When β-Si3N4 (P63/m) is calculated with LDA, the heat of formation is -1.47 eV/atom. In experiments on it, the formation enthalpy is -828 kJ/mol (powder, 298.15 K, fluorine combustion calorimetry).

When ordered InP0.25As0.25Sb0.5 (I-4) is calculated with LDA, the heat of formation is -0.13 eV/atom.

When Dy2Ni2In (P4/mbm) is calculated with PBE, the heat of formation is -0.52 eV/atom.

When CaCuOTe (Cmcm) is calculated with PBE, the heat of formation is -1.24 eV/atom.

When ordered GaAs0.5Sb0.5 (Pmm2) is calculated with PBEsol, the heat of formation is -0.19 eV/atom.

We ran SevenNet-l3i5 (machine-learned potential) on CoPtSi2 (Pmn21) and found that its heat of formation is -0.60 eV/atom.

We ran PET-OMAD-S+D3(BJ) (machine-learned potential) on CdCl2 (R-3m) and found that its heat of formation is -1.17 eV/atom. Experiment gives it a formation enthalpy of -1.351 eV/atom (298 K).

We ran BLYP on FeCoNi (Imm2) and found that its heat of formation is 0.00 eV/atom.

When GeSiCSn (R3m) is calculated with rev-vdW-DF2, the heat of formation is 0.35 eV/atom.

We ran PBEsol on LaBi2TiO6 (R3) (remark: doubtful: it includes the strain energy of another functional's geometry) and found that its heat of formation is -2.09 eV/atom.

We ran r2SCAN+SOC on TiMoRu2 (P4/mmm) (remark: doubtful: it includes the strain energy of another functional's geometry) and found that its heat of formation is -0.31 eV/atom.

When PdNiSi2 (Pmn21) is calculated with PBE (remark: doubtful: it includes the strain energy of another functional's geometry), the heat of formation is -0.45 eV/atom.

When HfSiN2O (Cc) is calculated with optB88-vdW (remark: doubtful: it includes the strain energy of another functional's geometry), the heat of formation is -2.08 eV/atom.

When AgAu4Pd (P-6m2) is calculated with PET-OMat-S (machine-learned potential), the heat of formation is -0.02 eV/atom.

When Ag6SiSb (Pmm2) is calculated with r²SCAN (remark: doubtful: it includes the strain energy of another functional's geometry), the heat of formation is 0.15 eV/atom.

We ran SCAN on Hf2PtNiSi4 (Pm) (remark: doubtful: it includes the strain energy of another functional's geometry) and found that its heat of formation is -0.57 eV/atom.

We ran PBEsol on ordered InGa0.5Al0.5Se3 (P-6m2) and found that its heat of formation is -0.46 eV/atom.

When TiYO3 (P3m1) is calculated with SevenNet-0 (machine-learned potential) (remark: doubtful: it relaxed to a cell whose proportions differ from the given one's by over 8%), the heat of formation is -3.07 eV/atom.

We ran LDA on ordered Ge0.5Si0.5O2 (Pmn21) and found that its heat of formation is -2.50 eV/atom.

We ran TPSS on PbCd3Se4 (Cm) (remark: doubtful: it includes the strain energy of another functional's geometry) and found that its heat of formation is -0.50 eV/atom.

When Ca4SbBiO (I4mm) is calculated with LDA, the heat of formation is -1.75 eV/atom.

When Zr2SiN4 (Imma) is calculated with MACE-MPA-0 (machine-learned potential), the heat of formation is -1.12 eV/atom.

When Ga4Al2P3As3 (P-4m2) is calculated with PBE, the heat of formation is -0.43 eV/atom.

We ran PBEsol on Sb2Si2O7 (Fd-3m) and found that its heat of formation is -1.91 eV/atom.